Computed values

When unstrained Ba2ZrTiO6 (alloy, Pm-3m) is measured, the band gap is 3.3 eV (diffuse reflectance). DFT-PBEsol predicts that Ba2ZrTiO6 (P4/mmm) (+3% biaxial strain in the (001) plane) has a calculated band gap of 1.65 eV.